DFT results

Calculations on GeGa2Sb2Te7 [P-3m1] with HSE06 yield a calculated band gap Eg of 0.0 eV. With PBEsol, we obtain for the Ti-Al compound TiAl [P-6m2] (+1% (0001) biaxial strain) a calculated band gap Eg of 0.0 eV. Measurements on unstrained TiAl (P4/mmm) find a band gap of 0 eV (metallic, no gap). With HSE06+D3(BJ)-ATM, we obtain for TiSi2O6 [C2] (-1% (100) biaxial strain) a calculated band gap Eg of 6.1 eV. With PBE0@PBE, we obtain for MgO (magnesium oxide) [Fm-3m] (3 GPa) a calculated band gap Eg of 7.5 eV. Measurements on MgO (rock-salt, Fm-3m) at ambient pressure find a band gap of 7.8 eV (approximate). With PBE, we obtain for the Pt-Pd-Ni compound PtPdNi2 [C2/m] a calculated band gap Eg of 0.0 eV. With HSE06@PBE, we obtain for ordered Ga0.5Al0.5As [P3m1] a calculated band gap Eg of 1.8 eV. Calculations on Ga7AlAs8 [P3m1] with HSE06@PBE yield a calculated band gap Eg of 1.3 eV. With mBJ, we obtain for ordered In0.8Al0.2P0.2As0.8 [Cm] (-3% (010) biaxial strain) a calculated band gap Eg of 1.2 eV.